First-principles data

compound; space group; system; functional; remark; result; lab value
trigonal BiGaN₂; P3m1; -; SevenNet-0 (machine-learned potential); -; formation energy 0.23 eV/atom; -
trigonal BeZnO₂; P3m1; -; AM05; -; theoretical smallest direct gap 2.259 eV; -
rhombohedral CdZn₃SSe₃; R3m; under uniaxial strain of -2% in the [11̄00] direction; revTPSS; -; electron effective mass 0.11 m_e; -
rhombohedral RbLiTa₂O₆; R3m; -; PBE; -; theoretical smallest direct gap 2.623 eV; -
ScInN2; P3m1; -; PET-MAD-S 1.6 (machine-learned potential); without LO-TO splitting; highest zone-center phonon 655 cm-1; -
cubic ZrN; -; -; PET-OMat-S (machine-learned potential); -; "shear modulus (Hill average) 128.3 GPa; Young's modulus (Hill average) 326.4 GPa; Poisson's ratio (Hill average) 0.271; longitudinal speed of sound in a polycrystal 7.538 km/s; transverse speed of sound in a polycrystal 4.222 km/s; elastic Debye temperature 608.8 K"; shear modulus 157 GPa (cubic rocksalt), Young's modulus 510 GPa (fcc), Poisson's ratio 0.25, Debye temperature 515 K (calorimetric)
L12 Pt₃In; Pm3̄m; -; r2SCAN; -; volume 16.2 Å³/atom; volume 15.86 Å³/atom (diffraction)
MgSn5O6; Cm; at 3 GPa; PBE+D3(BJ); -; volume 16.0 Å³/atom; -
tetragonal Mn₃PtNi₈; P4/mmm; ε_biax = +3.6% in the (001) plane, all other strains zero; PET-OMat-S (machine-learned potential); -; "energy relative to the unstrained cell 32.11 meV/atom; mean in-plane stress, positive in tension 11.25 GPa"; -
Ga₂Te₂ClI; -; two-dimensional structure, under an in-plane biaxial strain of +1.5%; PBEsol; -; "mean distance to the nearest neighbour 2.466 Å; height between the outermost atoms 5.521 Å; shortest distance from Ga to its first shell of neighbours 2.207 Å; longest distance from Ga to its first shell of neighbours 2.672 Å"; -
CdZnSSe; P3m1; -; PBE; -; volume 24.8 Å³/atom; -
orthorhombic TaRu₂IrO₈; Imm2; at a pressure of 10 GPa; r2SCAN; -; density of states within about 0.4 eV of the Fermi level 0.442 states/eV per atom; -
VReSe₄; -; two-dimensional structure, at the lattice parameters of VReS₄; PBEsol; -; hole mass (harmonic mean over directions) 1.237 m_e; -
matlockite-type BiOCl; -; at a pressure of 8 GPa; GW (G₀W₀@PBE); doubtful: the result may have an error that comes from the set-up or the analysis; theoretical band gap 2.57 eV; BiOCl (layered tetragonal, P4/nmm) at ambient pressure: band gap 3.3 eV (powder, diffuse reflectance)
trigonal SiGe; P3m1; (0001) in-plane biaxial strain of +0.8%; Tersoff (force field); -; lowest optical phonon at the zone centre (negative if imaginary) 77.82 cm⁻¹; -
cubic VCoSi; F4̄3m; under uniaxial strain of +1% in the [001] direction; GW (G₀W₀@PBE); -; theoretical smallest direct gap 1.719 eV; -